Calculated properties

r²SCAN+D3(BJ) gives AlGaSb2 in No. 186 a theoretical band-gap energy of 0.00 eV. DFT-r2SCAN predicts that Cd4Mg2S3Se2Te in No. 8 has a hole eff. mass (directional harmonic avg.) of 0.465 m0. MS2 predicts that Au2InZr3 in No. 123 (uniaxially strained by +2% along [001]) has a density of electronic states g(E) within roughly 0.2 eV on either side of the Fermi level of 0.863 states/eV per atom and a uniaxial stress σ (positive in tension) of 1.771 GPa. DFT-r2SCAN gives Ag2BaCa2Ga2 in No. 166 (at the lattice parameters of BaCa2Zn2Ga2) a density of electronic states g(E) within roughly 0.2 eV on either side of the Fermi level of 0.772 states/eV per atom. rev-vdW-DF2 gives stannous sulfide in No. 44 (uniaxially strained by -2% along [001]) a lattice constant a of 4.164 Å, a cell length b of 5.815 Å, a lattice parameter c of 4.032 Å, a density ρ of 5.129 g cm⁻³, an average nearest-neighbour interatomic distance of 2.897 Å and a shortest center-to-vertex distance in the Sn coordination polyhedron of 2.897 Å. As measured, unstrained SnS (Pnma) has a density of 5.27 g/cm³. HSEsol gives AgBaSb in No. 187 a theoretical min. direct gap of 0.851 eV. PET-OMat-S (machine-learned potential) gives Te4V5 in No. 87 (under +1.5% shear between [001] and [110]) a strain energy E_s of -4.700 meV per atom and a shearing stress of 0.533 GPa. PET-OMAD-S (machine-learned potential) predicts that CuNbPd6 in No. 38 has a volume of 14.4 Å3/atom. DFT (LDA) predicts that CLiNO in No. 160 has a volume of 9.9 Å3/atom. PET-OMat-S (machine-learned potential) predicts that Cs2CrF5 in P4/mmm has a volume of 22.8 Å3/atom. MACE-MPA-0 (machine-learned potential) predicts that AgCuO4Pd in No. 74 (-0.5% isotropic strain within the (001) plane) has a strain energy E_s of 0.187 meV per atom and a mean biaxial stress (tension positive) of -0.484 GPa. MACE-MPA-0+D3(BJ) (machine-learned potential) predicts that Ca3In2O6 in No. 139 has a minimum optical phonon frequency ω_min at the Γ point (imaginary modes negative) of -157.7 cm-1. WC predicts that HfMo2Si4Ti in No. 25 has a theoretical band-gap energy of 0.00 eV. PET-OMat-S (machine-learned potential) predicts that LaP2Zr in No. 166 has a shear modulus (VRH average) of 56.29 GPa, an aggregate Young's modulus Y (VRH) of 141.5 GPa, a C11 of 162.7 GPa, a C12 of 51.16 GPa, a C13 of 72.02 GPa and a C33 of 157.4 GPa. DFT-r2SCAN gives Al3FeRh2 in No. 123 (remark: without LO-TO splitting) a highest phonon wavenumber at q = 0 (without LO–TO splitting) of 404 cm-1. DFT-PBEsol predicts that Ir7Ta in No. 225 has an E_form of -0.29 eV atom⁻¹. DFT-PBEsol gives SrCuSF in P4/nmm a volume of 16.3 Å3/atom. As measured, it has a volume of 16.94 Å³/atom (diffraction). SCAN+rVV10 gives AsLi2PSr in No. 107 (remark: doubtful: the gap is so narrow that the bands may be crossed or inverted) a theoretical band-gap energy of 0.12 eV. DFT (LDA) gives BaTa4C6 in P4/mmm (+1% uniaxial strain along [110]) a theoretical band-gap energy of 0.00 eV. HSE06+D3(BJ) gives C16H22N2O4S in P1 a theoretical band-gap energy of 2.63 eV. MACE-MPA-0+D3(BJ) (machine-learned potential) predicts that As4SeO7 in P-1 (remark: without LO-TO splitting) has a highest phonon wavenumber at q = 0 (without LO–TO splitting) of 916 cm-1. mBJ gives Mg4O7Zn3 in No. 166 an effective mass of electrons of 0.46 m0. r²SCAN+rVV10 gives NbNi3Ta in No. 99 a density of electronic states g(E) within roughly 0.2 eV on either side of the Fermi level of 0.511 states/eV per atom. DFT-HSE06 gives HgPbSSe in No. 10 (at a pressure of 6 GPa) a theoretical band-gap energy of 0.00 eV. HSE06+D3 predicts that tetragonal BiOBr in P4/nmm (-3% biaxial strain in the (001) plane) has a lattice constant a of 3.780 Å, a lattice parameter c of 8.832 Å, a density ρ of 8.024 g cm⁻³, an average nearest-neighbour interatomic distance of 2.570 Å, a shortest center-to-vertex distance in the O coordination polyhedron of 2.287 Å and a maximum distance from O to its first-shell neighbors of 2.287 Å. Measurements on unstrained BiOBr (P4/nmm) find a density of 8.1 g/cm³. Measurements on unstrained BiOBr (tetragonal, P4/nmm) find a = 3.928, c = 8.116 Å. vdW-DF2 predicts that CdHgSeTe in Pmm2 (+2% biaxial strain in the (010) plane) has a strain energy E_s of 4.989 meV per atom and a mean biaxial stress (tension positive) of 1.079 GPa. DFT-PBEsol predicts that F6GeTe in No. 148 has a C13 of 53.50 GPa, a C33 of 68.20 GPa, a C44 of 41.96 GPa, an isotropic Poisson ratio (VRH) of 0.348, a polycrystalline longitudinal sound velocity of 5.052 km/s and a transverse elastic wave velocity in the polycrystal of 2.436 km/s. DFT-PBEsol gives Cd3S4Sn in No. 6 (remark: doubtful) an effective mass of electrons of 0.37 m0. DFT-r2SCAN gives Ga4N2PAs in P3m1 (P3m1 order with 30% unlike pairs) a density of electronic states g(E) within roughly 0.4 eV on either side of the Fermi level of 0.061 states/eV per atom and an E_rel (reference: P3m1 ordering, 40% unlike pairs) of -11.11 meV per atom. PET-MAD-S 1.6 (machine-learned potential) predicts that BIn3P4 in No. 44 (-2.4% isotropic strain within the (001) plane) has a strain energy E_s of 5.925 meV per atom and a mean biaxial stress (tension positive) of -1.784 GPa. DFT-r2SCAN gives BrClK6O2 in No. 65 an effective mass of electrons of 0.41 m0. HSE12s gives C3SiVW in No. 156 a density of electronic states g(E) within roughly 0.2 eV on either side of the Fermi level of 0.289 states/eV per atom.